Compound, Symmetry, Case, Method, Remark, Calculated bandgap energy [eV], measured
Cu1 Rh2 Se4, "Fd-3m, No. 227", -, HSE06, -, 0.0, "band gap = 0 eV (a metal, no gap)"
Hg2 Pb1 Te4 Zn1, "R3m, No. 160", -, TM, -, 0.4, -
In3 Ti4 V1, "I4/mmm, No. 139", "ε_[100] = +2%, uniaxial", HSE06, -, 0.0, -
Br1 Cl5 K2 Te1, "I4mm, No. 107", -, GLLB-SC, -, 3.6, -
MnP-type MoAs, "Pnma, No. 62", "under biaxial strain of +2% in the (001) plane, other dimensions fixed", HSE06, -, 0.0, -
Au3 In3 Ni1 Pd2, "P-62m, No. 189", at p = 5 GPa, PBEsol+DMFT, -, 0.0, -
Cd1 S1 Se5 Zn5, "P3m1, No. 156", "ε_[11-20] = -1.6%, uniaxial", r2SCAN0, -, 3.3, -
ordered SnWS1.5Se2.5, "P3m1, No. 156", -, sX-LDA, -, 0.0, -
cubic CaSiO3 perovskite, Pm-3m, -, rMGGAC, "doubtful: the run may have ended in a false, metastable or unconverged electronic or spin state", 5.3, -
ZnTe, P6422, -1% biaxial strain in the (10-10) plane, r2SCANh, -, 1.4, "unstrained ZnTe (phase not stated): band gap = 2.25 eV (direct, mainly room-temperature values)"
In1 Se1, "C2/m, No. 12", "ε_[100] = +1%, uniaxial", HSE06+D3, -, 1.9, "unstrained In1 Se1 (γ): band gap = 1.25 eV (direct, bulk)"
Mo3 V1, "Fm-3m, No. 225", -, HSE06, -, 0.0, -
Sc2MnTiO6, R3, -, r2SCANh, -, 2.9, -
Co2 Ni2 Pd1 Pt5, "P2/m, No. 10", "ε_[100] = +2%, uniaxial", vdW-DF2, -, 0.0, -
Al5P3As2, C2, -, PBEsol, -, 1.4, -
Cu1 Mn1 Rb1 Te2, "I-4m2, No. 119", "ε_[001] = -2.4%, uniaxial", HSE06, -, 1.8, -
Cl5 H1 Si2, "P2_1/c, No. 14", at p = 1 GPa, HSEsol, -, 5.8, -
ordered HgSn0.5Si0.5As2, "Aem2, No. 39", -, HSE06, -, 0.0, -
C4H9N, "P2_1/c, No. 14", +6.75% shear deformation between [100] and [010], LDA, doubtful: the cell may not be fully relaxed, 3.8, -
Mg2HfBiO6, R3, -, r2SCAN+rVV10, -, 0.0, -
Ti3Ni2Al, P4/mmm, -, r2SCAN+rVV10, -, 0.0, -
Ir1 Si1 Zr1, "P-62m, No. 189", -, HISS+SOC, -, 0.0, "Ir1 Si1 Zr1 (C37 (Co2Si type), Pnma): band gap = 0 eV (a metal, no gap)"
Mg1 Se3 Zn2, "P-3m1, No. 164", -, vdW-DF-cx, -, 0.0, -
Ce1 Si2, "I4_1/amd, No. 141", constrained to the PuSi2 lattice, HSE06, -, 0.0, "unstrained Ce1 Si2 (I41/amd): band gap = 0 eV (a metal, no gap)"
C2H6Br5SeTa, "Cmc2_1, No. 36", "under biaxial strain of +1.6% in the (100) plane, other dimensions fixed", HSE06+D3(BJ), -, 2.9, -
Mg2Pb5S5Se2, Cm, -, PBEsol, -, 0.5, -
At2 Cd1, "P6_3mc, No. 186", -, r2SCAN+rVV10, -, 1.8, -
Mo3 Nb5, "P4/mmm, No. 123", at p = 20 GPa, r2SCAN, -, 0.0, -
NbSi2O6, P-31m, on the lattice of NbGe2O6, PBEsol, -, 0.0, -
Al1 La1 O3, "Pm-3m, No. 221", constrained to the LaFeO3 lattice, HSE06, -, 4.7, unstrained Al1 La1 O3 (perovskite): band gap = 5.6 eV (d-state bandgap)
ordered WS1.5Te0.5, -, ultrathin sheet, r2SCAN+rVV10, -, 1.7, -
ScAgAlSn, Pmmm, -, HSE12s, -, 0.0, -